Simulation summary

crystal; space group; system; functional; result; measured
rock-salt ScN; Fm-3m; -; r2SCAN meta-GGA; E_f -2.18 eV atom⁻¹; formation enthalpy = -1.63 eV/atom (298 K)
Co2FeSi; Fm-3m, cubic; -; r2SCAN+DMFT at 600 K with a fixed double counting; "magnetic-ion contribution to the states at the poorer edge of the DMFT gap (0 if there is no gap or a wide band sets it) 0.00 %; DMFT lasting moment m averaged over the Fe sites 2.47 μB"; -
Fe2MnSi; Fm-3m, cubic; (1 1 1) surface; r2SCAN meta-GGA; specific surface energy 2.40 J m⁻²; -
RbTl2GeS3; C2/m, monoclinic; (1 1 0) surface; r2SCAN+rVV10; specific surface energy 0.26 J m⁻²; -
hexagonal La2O3; P-3m1; -; SCAN; "calculated minimum direct band gap 4.32 eV; calculated Eg (with SOC) 4.17 eV"; "band gap = 6.0 eV; La2O3 (C-form, Ia-3): optical gap = 5.6 eV (film, onset of strong absorption, UV absorption edge)"
orthorhombic antiperovskite Sr3SiO; -; -; HSE06 hybrid DFT; calculated E_gap 0.76 eV; band gap = 0.84 eV (powder, diffuse reflectance)
Y3CdN; Pm-3m; -; r2SCAN meta-GGA; "mass density 5.82 g/cm³; cohesive energy (E_coh) 4.64 eV atom⁻¹; total DOS at the Fermi energy 0.354 per eV per atom"; -
Cd2ZnTe2Se; P3m1, trigonal; -; r2SCAN+rVV10; E_f -0.58 eV atom⁻¹; -
KZn(CO3)F; P-6c2; -; r2SCAN+rVV10; E_f -2.04 eV atom⁻¹; -
FeSb2O6; P4_2/mnm, tetragonal; -; r2SCAN meta-GGA; E_f -1.55 eV atom⁻¹; -
Mo2GaC MAX phase; P63/mmc; -; DFT (PBEsol); magnetic moment 0.00 Bohr magnetons per atom; -
Rb2LiSbCl6; Fm-3m, cubic; gap: G0W0, wavelength: 589, thickness: 500; r2SCAN with independent particles and G0W0's gap, at 589 nm; "index of refraction at λ = 589 nm (if hν is below the direct bandgap) 1.81; double refraction at 589 nm (if that is longer than the direct-gap wavelength) 0.000"; -
MgO; Pm-3m; -; r2SCAN meta-GGA; E_f -2.16 eV atom⁻¹; MgO (fcc, Fm-3m): formation enthalpy = -143.84 kcal/mol (298 K)
Gd3Os; Pnma, orthorhombic; (0 3 1) surface; r2SCAN meta-GGA; work function Φ 3.08 eV; -
PbLa2Br2; P-3m1, trigonal; -; r2SCAN+rVV10; atomic volume 35.2 Å³ per atom; -
Fe4(PO4)3; Cc, monoclinic; -; r2SCAN+U; calculated minimum direct band gap 0.79 eV; -